Computed values

Cd8SeS3Te4 in Pm, at 2 GPa by Stillinger-Weber (force field) -> average volume per atom 28.4 Å3/atom
AgBC4N4 in P-43m, #215, +1.6% isotropic strain within the (001) plane by DFT-LDA -> average volume per atom 17.9 Å3/atom
ordered CuIn0.5Al0.5S1.5Te0.25Se0.25 in P1, #1, at p = 0.5 GPa by HSE -> average volume per atom 21.3 Å3/atom
Cd2SrTe4Y in P2/m, #10 by HSE -> average volume per atom 32.2 Å3/atom
Ag2BeGeS4 in I-4, #82 by PET-OMat-S (machine-learned potential) -> average volume per atom 20.2 Å3/atom
CaGeO8S2 in R-3m, #166 by r²SCAN -> average volume per atom 12.1 Å3/atom
CO2 in P42/mnm, at 0.5 GPa by rVV10 (remark: doubtful: two programs disagree under rVV10) -> average volume per atom 13.4 Å3/atom; vs experiment: CO2 (Pa-3) at ambient pressure: volume 14.82 Å³/atom (150 K, diffraction)
Co6Ru in C2/m, #12 by MACE-MPA-0 (machine-learned potential) -> average volume per atom 11.4 Å3/atom
CoFe10Pd in C2/m, #12 by EAM (force field) -> average volume per atom 11.9 Å3/atom
C10H6Br2AgI4N2 in P-1, #2, at p = 1 GPa by rVV10 -> average volume per atom 17.0 Å3/atom
ordered Ge0.875Sn0.125 in P-43m, #215 by MACE-MPA-0 (machine-learned potential) -> average volume per atom 24.7 Å3/atom
AuCuO4Sr2 in C2/m, #12 by SevenNet-l3i5 (machine-learned potential) -> average volume per atom 15.7 Å3/atom
RhSn2 in Fm-3m, #225 by rSCAN -> average volume per atom 21.4 Å3/atom; vs experiment: RhSn2 (I4/mcm): volume 19.25 Å³/atom (diffraction)
Al2As2GaP in Imm2, #44 by MACE-MPA-0 (machine-learned potential) -> average volume per atom 22.5 Å3/atom
Li6PO5I in F-43m, +2% biaxial strain in the (001) plane by MACE-MPA-0 (machine-learned potential) -> average volume per atom 12.4 Å3/atom
D022 Al3Nb by r²SCAN -> average volume per atom 15.8 Å3/atom
C7H12Cl6N6O6 in C2, #5, at p = 3 GPa by r2SCAN+D3(BJ) -> average volume per atom 10.4 Å3/atom; vs experiment: C7H12Cl6N6O6 (C2) at ambient pressure: volume 12.30 Å³/atom (295 K, diffraction)
Bi2Cs2Pt in Cmcm, #63 by MACE-MPA-0 (machine-learned potential) -> average volume per atom 42.9 Å3/atom
ordered CdSiP0.5As1.5 in P1, #1, P1 ordering, 58% unlike pairs by GGA-PBEsol -> average volume per atom 23.3 Å3/atom
Ba2CaO6W in Fm-3m, #225 by GGA-PBEsol -> average volume per atom 14.6 Å3/atom; vs experiment: Ba2CaO6W (I4/m): volume 14.76 Å³/atom (diffraction)
Al2MgO6Si in R3, #146 by GGA-PBEsol -> average volume per atom 8.7 Å3/atom
hcp Fe, up-up-down magnetic order by r²SCAN (remark: doubtful) -> average volume per atom 11.6 Å3/atom; vs experiment: Fe (Im-3m): volume 11.73 Å³/atom (diffraction)
F4Ir in Fdd2, #43, -1% isotropic strain within the (100) plane by GGA-PBEsol -> average volume per atom 12.8 Å3/atom
rock-salt HgTe by MACE-MPA-0 (machine-learned potential) -> average volume per atom 29.5 Å3/atom; vs experiment: HgTe (F-43m): volume 34.01 Å³/atom (diffraction)